DFT results

## UTe4Br5 (No. 2), (010)-oriented surface, terminated by Br over Br, Br and Br, from the bulk band edges
r²SCAN+rVV10 results
CBM depth below vacuum: 5.05 eV

## Y2Cu2O5 (Pna21)
r²SCAN results
V/N: 13.1 Å3/atom
expt.: volume 13.14 Å³/atom (diffraction)